First-principles data

Bi4S3Te3 (space group R3m), -2% uniaxial strain along [1-100]
functional: DFT-LDA
calculated band gap: 0.3 eV
measured: unstrained Bi2Te1.5S1.5 (alloy, R-3m): band gap = 0.2 eV (ARPES at 10-80 K)

GaSc2YN4 (space group C2/m)
functional: DFT (PBE)
hole effective mass mh* harmonically averaged over directions: 0.438 m0

yuanjiangite (SnAu)
functional: DFT (PBEsol)
remark: without LO-TO splitting
top zone-centre optical mode: 163 cm⁻¹

hexagonal diamond Sn (space group P63/mmc)
functional: DFT (PBEsol)
avg. NN distance rNN: 2.825 Å
cell length a: 4.610 Å
lattice parameter c: 7.570 Å
mean distance d_avg of the 4 nearest atoms from the Sn site: 2.828 Å

tetragonal TiPbO3 (space group P4mm), -1.6% [110] uniaxial strain
functional: r2SCAN meta-GGA
hole effective mass mh* harmonically averaged over directions: 0.528 m0
energy relative to the unstrained structure: 1.251 meV/atom
tension-positive uniaxial stress: -2.312 GPa

TlCl (space group Fm-3m), strained +0.75% in shear between [110] and [001]
functional: HSE06@PBE
calculated smallest direct gap: 3.239 eV
measured: unstrained TlCl (Pm-3m): smallest direct gap = 3.42 eV

BaLi4Se2I2 (space group P4/mmm)
functional: PBE+D3
conduction-band effective mass: 0.46 m0

Ca2TiSnO6 (space group Pmm2)
functional: r2SCAN meta-GGA
calculated smallest direct gap: 3.640 eV

CaCoO2 (space group P4/mmm), +0.8% uniaxial strain along [100]
functional: rigid-ion Morse (force field)
energy relative to the unstrained structure: 0.440 meV/atom
tension-positive uniaxial stress: 1.428 GPa

B2 MgY (space group Pm-3m), started as Pmma
functional: PET-OMat-S (machine-learned potential)
bulk modulus B0: 40 GPa
measured: bulk modulus = 42 GPa (Voigt average from measured stiffnesses)

AlRhRu (space group P3m1)
functional: DFT (PBEsol)
formation energy per atom: -0.3 eV per atom

Cd7MgSe8 (space group P3m1)
functional: PET-OMat-S (machine-learned potential)
lowest zone-centre optic mode frequency (negative when imaginary): 17.85 cm⁻¹